First-principles data

| Formula | Symmetry | Case | Method | Remark | Result | experiment |
|---|---|---|---|---|---|---|
| W2Cr3Mo | Amm2, #38 | - | rev-vdW-DF2 | doubtful: it includes the strain energy of another functional's geometry | formation energy 0.08 eV/atom | - |
| La2Zn3Ge | Pmm2 | - | PET-MAD-S 1.6 (machine-learned potential) | - | formation energy -0.62 eV/atom | - |
| LiBaSF | P4/nmm, #129 | - | DFT (PBEsol) | - | shear modulus (Hill average) 28.52 GPa; Young's modulus (Hill average) 71.69 GPa; elastic constant C11 99.30 GPa; elastic constant C12 21.56 GPa; elastic constant C13 36.02 GPa | - |
| CaAgSn | C2, #5 | - | DFT (PBEsol) | - | density of states within about 0.4 eV of the Fermi level 0.331 states/eV per atom; highest zone-centre vibration of the computed cell 200.1 cm⁻¹ | - |
| Mg2Cd3HgTe6 | P3m1, #156 | - | DFT (PBEsol) | without LO-TO splitting | highest zone-center phonon frequency 268 cm-1 | - |
| CdBe5S4Te2 | P3m1, #156 | - | DFT (PBEsol) | - | bulk modulus 72 GPa | - |
| Sr2CaAl | P4mm | - | DFT (PBEsol) | - | phonon-limited resistivity at 300 K 46.8 μΩ cm | - |
| wolframite-type NiMoO4 | P2/c | -3% biaxial strain in the (001) plane, other dimensions held | PBEsol+U | not the ground state | net magnetic moment 0.33 μB/atom | - |
| TiNbSi2As2 | P4mm, #99 | - | HSE06 hybrid DFT | - | calculated band gap 0.00 eV | - |
| Ta4GaSiN2 | P-6m2, #187 | - | PET-OMat-S (machine-learned potential) | without LO-TO splitting | highest zone-center phonon frequency 600 cm-1 | - |
| ordered Hf0.5Ti0.5MoSi2 | Pm, #6 | - | HSE06 hybrid DFT | - | calculated band gap 0.00 eV | - |
| Ca3ZnAl3Sn2 | P-62m, #189 | - | r2SCAN meta-GGA | - | phonon-limited resistivity at 300 K 49.8 μΩ cm | - |
| Rh3Ga2Al | P4/mmm, #123 | - | PET-OMat-S (machine-learned potential) | - | formation energy -0.80 eV/atom | - |
| NbSnS2Se2 | P-3m1 | +2.4% biaxial strain in the (0001) plane, other dimensions held | optB88-vdW | - | calculated band gap 0.00 eV | - |
| K5AuI4 | C2/m, #12 | - | DFT (PBEsol) | - | shear modulus (Hill average) 5.97 GPa; Young's modulus (Hill average) 15.39 GPa; Poisson's ratio (Hill average) 0.288; longitudinal speed of sound in a polycrystal 2.367 km/s; transverse speed of sound in a polycrystal 1.291 km/s | - |
| ordered Cd0.5Hg0.5PbS1.5Se0.5 | Pm, #6 | - | r2SCAN meta-GGA | - | calculated smallest direct gap 1.820 eV | - |
| ordered Ba0.5Sr0.5S0.5Te0.5 | R3m, #160 | - | HSE06 hybrid DFT | - | mean electron effective mass 0.40 m_e | - |
| ordered In0.2Ga0.8As | I-4m2, #119 | on the lattice of InGa4P5 | GW (G₀W₀@r2SCAN) | - | calculated band gap 1.72 eV | In0.2Ga0.8As (alloy, F-43m): band gap 1.13 eV (film, 300 K, direct; epitaxial single crystal on (100) GaAs, n = 1e17-1e18 cm-3, electroreflectance) |
| ordered Ge0.25Si0.75 | P-4m2, #115 | at 1 GPa | r2SCAN meta-GGA | - | change in volume -1.085 % | - |
| LaRu2SiAs | I4mm, #107 | - | DFT (PBEsol) | - | density of states within about 0.2 eV of the Fermi level 0.449 states/eV per atom; shear modulus (Hill average) 84.88 GPa; Young's modulus (Hill average) 211.9 GPa; elastic constant C11 269.1 GPa; elastic constant C12 118.2 GPa; elastic constant C13 84.08 GPa | - |
| PbSnSe2 | Pmmn | - | r2SCAN meta-GGA | - | lowest optical phonon at the zone centre (negative if imaginary) -56.56 cm⁻¹ | - |
| VH4O2Br2 | C2/m | - | rMS-RPBEl | not the ground state | largest spin moment on one atom 2.691 μB | - |
| CuAlBr4 | I-4, #82 | - | HSE06 hybrid DFT | - | calculated smallest direct gap 4.236 eV; shear modulus (Hill average) 5.12 GPa; Young's modulus (Hill average) 12.16 GPa; elastic constant C11 11.17 GPa; elastic constant C12 0.34 GPa; elastic constant C13 6.45 GPa | CuAlBr4 (P-42c): optical gap 4.39 eV (powder, diffuse reflectance onset) |
| AgZnAlS3 | Cm, #8 | - | DFT (PBEsol) | - | lowest optical phonon at the zone centre (negative if imaginary) 48.87 cm⁻¹; mean electronic relative permittivity 6.237; long-wavelength refractive index (mean over directions) 2.497 | - |